Q: What does HSE give for Zn2Ta2NF11 (C2/c)?
A: The calculated direct band gap is 4.98 eV, the calculated band gap with SOC is 4.90 eV, the ρ_calc is 4.72 g/cc and the decomposition energy (negative if stable) is 34 meV atom⁻¹.

Experiment gives MnB2 (P6/mmm) an ordered moment of 2.6 μB (for Mn, by neutron diffraction) and a saturation moment per atom of 0.0833 μB (AlB2 type, bulk magnetic measurements).
Q: What does r²SCAN+rVV10 give for AlB2-type MnB2 (P6/mmm)?
A: The site magnetic moment (max.) is 2.87 μ_B, the spontaneous magnetization is 0.00 T, the modulus of the electron spin polarization P(EF) is 0.00 % and the energy of the lowest non-ferromagnetic order relative to the ferromagnetic state is -213 meV per magnetic atom.

Q: What does r²SCAN give for GdB2C2 (P4/mbm)?
A: The B0 is 181 GPa.

Task: estimate the r²SCAN result for a (110)-oriented surface of Sr11P6O2 (P-4m2).
Answer: specific surface energy 0.7 J/m2

Task: estimate the r²SCAN result for the (0001) surface of FeCo2Pt6 (P-31m).
Answer: specific surface energy 1.0 J/m2

Q: What does r²SCAN give for the (111) surface of antifluorite Mg2Ge (Fm-3m)?
A: The r2SCAN E_ads(NH3, molecular) is -0.93 eV.

Q: What does HSE give for AgHIF (Cmc2_1)?
A: The calculated direct band gap is 2.96 eV and the calculated band gap with SOC is 2.70 eV.

Task: estimate the r²SCAN result for CuHg2InS4 (Pmn21).
Answer: cell volume per atom 23 A^3/atom

Q: What does r²SCAN+rVV10 give for VO(AsO4) (P4/n)?
A: The ρ_calc is 4.26 g/cc, the decomposition energy (negative if stable) is -23 meV atom⁻¹ and the cohesive energy per atom is 5.08 eV per atom.

Q: What does r²SCAN+rVV10 give for NbGa2Al (I-4m2)?
A: The B0 is 142 GPa.

Q: What does GGA-PBEsol give for LiZrTiTaC2S2 (R3m)?
A: The shear elastic modulus is 96 GPa and the elastic modulus is 234 GPa.

Task: estimate the GGA-PBEsol result for Na2RuRhGa4 (P4/mmm).
Answer: B0 62 GPa

Q: What does HSE give for KTlZrF8 (C2/c)?
A: The formation energy is -3.0 eV per atom.

Task: estimate the r²SCAN result for Ti3Sn9O16 (C222).
Answer: ρ_calc 5.54 g/cc, decomposition energy (negative if stable) 35 meV atom⁻¹ and cohesive energy per atom 5.21 eV per atom

Measurements on ThS (Fm-3m) find a bulk modulus of 145 GPa (static compression).
Q: What does r²SCAN+rVV10 give for rocksalt ThS?
A: The B0 is 128 GPa.

Task: estimate the r²SCAN result for Zr36Ni11BiN12 (Pmm2).
Answer: ρ_calc 7.25 g/cc, decomposition energy (negative if stable) 90 meV atom⁻¹, cohesive energy per atom 6.22 eV per atom and DOS at EF 0.56 per eV per atom

Task: estimate the r²SCAN result for Hf2GaC (P6_3/mmc).
Answer: cell volume per atom 16 A^3/atom

Task: estimate the r²SCAN result for InSi32Sb8 (R-3m).
Answer: formation energy 0.1 eV per atom

Task: estimate the r²SCAN result for Mg2Ni2Zn (I4/mmm).
Answer: formation energy -0.1 eV per atom

Q: What does r²SCAN give for Cs2NiPt3Ge4 (P1)?
A: The ρ_calc is 7.79 g/cc, the decomposition energy (negative if stable) is 19 meV atom⁻¹, the cohesive energy per atom is 4.30 eV per atom and the DOS at EF is 0.20 per eV per atom.

Task: estimate the r²SCAN result for a (210)-oriented surface of Ba8Hf3Sb4O24 (Pm-3m) (remark: may be polar).
Answer: specific surface energy 1.4 J/m2

Task: estimate the r²SCAN result for a (301)-oriented surface of ZrFeCo (Imma).
Answer: WF 3.8 eV

Q: What does r²SCAN give for LaCo3Pt2 (P6/mmm)?
A: The formation energy is -0.3 eV per atom.

Q: What does GGA-PBEsol give for a (110)-oriented surface of MgPt3 (Pm-3m)?
A: The WF is 4.8 eV.